Computed values

compound  space group  case  theory  remark  result  measured
HfNb3  P2/m  -  GGA-PBEsol  -  atomic volume 18.3 Å3/atom  -
hexagonal SbNbS$_{4}$  P$\bar{6}$m2  biaxial ε$_{∥}$ = +1%, (0001) plane  LDA  -  mean density of states in a window of roughly ±0.2 eV centred on E$_{F}$ 0.651 states/eV per atom; E(ε) − E(0) 2.101 meV atom⁻¹; mean biaxial stress (tension positive) 1.742 GPa  -
IrCoCu2Al4  Cmm2  -  GGA-PBE  -  longest Co–X distance (X = first-shell neighbor) 3.124 angstrom  -
trigonal MgZnO$_{2}$  P3m1  biaxial ε$_{∥}$ = +1.5%, (0001) plane  PBE+D3  -  calculated E$_{g}$ 1.82 eV  MgZnO2 (alloy, P63mc): band gap 4.5 eV (film)
InGa3Se2S2  P3m1  -1.5% uniaxial strain along [1-100]  PBE+D3(BJ)  -  lattice parameter along the a axis 3.711 angstrom; length of lattice vector c 15.96 angstrom; D$_{calc}$ 4.720 g/cm^3; average nearest-neighbour interatomic distance 2.446 angstrom; shortest In–X distance (X in the first shell) 2.499 angstrom; longest In–X distance (X = first-shell neighbor) 2.620 angstrom  -
C16 Zr2Ni  I4/mcm  +1.6% biaxial strain in the (001) plane  MACE-MPA-0 (machine-learned potential)  -  atomic volume 19.0 Å3/atom  unstrained Zr2Ni (I4/mcm): volume 18.32 Å³/atom (diffraction)
cubic CsRbCd$_{2}$F$_{6}$  Fm$\bar{3}$m  uniaxial strain ε = -2% along [111]  mBJ  -  electron band mass 0.55 m_e  -
trigonal Cd$_{2}$SSe  P3m1  biaxial ε$_{∥}$ = +1.5%, (11$\bar{2}$0) plane  Stillinger-Weber (force field)  without LO-TO splitting  ω$_{max}$(Γ) 358 cm^-1  -
rhombohedral HgZnSn$_{2}$O$_{6}$  R3  biaxial ε$_{∥}$ = +2.4%, (0001) plane  GGA-PBEsol  doubtful  hole effective mass m$_{h}$* harmonically averaged over directions 4.090 m_e  -
tetragonal barium tungsten oxide  I4$_{1}$/a  at 6 GPa  CHGNet 0.3.0 (machine-learned potential)  -  atomic volume 15.9 Å3/atom  -
orthorhombic MgAl$_{2}$  Fmmm  -  GGA-PBEsol  -  calculated E$_{g}$ 0.00 eV  -
cubic Pb$_{2}$SSe  Fd$\bar{3}$m  -  GGA-PBE  -  E$_{f}$ -0.56 eV atom⁻¹  -